{"compound": "Co3AlNi4", "space_group": "P2/m, No. 10", "method": "EAM (force field)", "volume per atom [Å^3/atom]": 11.5}
{"compound": "Ti4RuFe3", "space_group": "I4/mmm, No. 139", "system": "-1.5% biaxial strain in the (001) plane", "method": "DFT-PBEsol", "D(E) averaged from about 0.4 eV below to about 0.4 eV above E_F [states/eV per atom]": 0.470, "total energy per atom referenced to zero strain [meV per atom]": 9.194, "mean in-plane stress (negative in compression) [GPa]": -7.213}
{"compound": "CaCoRuGe2", "space_group": "I-4m2, No. 119", "system": "+0.8% uniaxial strain along [001]", "method": "MACE-MPA-0 (machine-learned potential)", "volume per atom [Å^3/atom]": 17.6}
{"compound": "CrBiTe2", "space_group": "R-3m, No. 166", "system": "at 1.5 GPa", "method": "hybrid DFT (HSE06)", "computed band gap [eV]": 0.00}
{"compound": "Al6P3AsSb2", "space_group": "P3m1, No. 156", "method": "DFT-PBEsol", "volume per atom [Å^3/atom]": 23.6}
{"compound": "Al5Ga3N8", "space_group": "C222, No. 21", "system": "+1.5% uniaxial strain along [100], other dimensions held", "method": "hybrid DFT (HSE06)", "electron effective mass [m₀]": 0.33}
{"compound": "V3NbMn2", "space_group": "P4/mmm, No. 123", "method": "SevenNet-l3i5 (machine-learned potential)", "C44 [GPa]": 59.91, "polycrystalline Poisson's ratio ν (Hill average)": 0.380, "polycrystalline longitudinal sound velocity [km/s]": 5.878, "S-wave velocity of the polycrystalline material [km/s]": 2.583, "Debye temperature from elastic wave velocities [K]": 366.6}
{"compound": "HfZr3Si8", "space_group": "Pm, No. 6", "method": "DFT (r2SCAN)", "density ρ [g/cm^3]": 5.640, "mean distance to the closest neighbouring atom [angstrom]": 2.566}
{"compound": "UHg2", "space_group": "P6/mmm, No. 191", "method": "DFT (r2SCAN)", "remark": "doubtful; without LO-TO splitting", "highest-frequency Γ mode without LO–TO splitting [cm^-1]": 113}
{"compound": "GeO2", "space_group": "Ama2, No. 40", "method": "optB88-vdW", "directional harmonic mean hole mass ⟨1/m_h*⟩⁻¹ [m₀]": 4.707}
{"compound": "BaZrGeO5", "space_group": "C2/c, No. 15", "method": "DFT-PBEsol", "electron effective mass [m₀]": 0.53}
{"compound": "Föppl-structure LiO", "system": "+1.5% uniaxial strain along [1-100]", "method": "AM05", "computed minimum vertical band gap [eV]": 2.335, "lab value": "unstrained LiO (P63/mmc): optical gap 3.0 eV (powder, 295 K, UV/Vis diffuse reflectance)"}
{"compound": "NbNi5", "space_group": "C2/m, No. 12", "method": "MACE-MPA-0 (machine-learned potential)", "isotropic shear modulus μ (Hill approximation) [GPa]": 87.53, "VRH Young's modulus [GPa]": 230.9, "polycrystalline Poisson's ratio ν (Hill average)": 0.319, "polycrystalline longitudinal sound velocity [km/s]": 6.080, "S-wave velocity of the polycrystalline material [km/s]": 3.135, "Debye temperature from elastic wave velocities [K]": 456.4}
{"compound": "CdLaAu2Zn2", "space_group": "P-3m1, No. 164", "system": "+0.75% uniaxial strain along [11-20]", "method": "DFT (r2SCAN)", "volume per atom [Å^3/atom]": 20.8}
{"compound": "Sc8ZrP6", "space_group": "R-3, No. 148", "system": "at 1.5 GPa", "method": "hybrid DFT (HSE06)", "volume per atom [Å^3/atom]": 20.1}
{"compound": "TiW8", "space_group": "I4/mmm, No. 139", "method": "SG4", "volume per atom [Å^3/atom]": 15.7}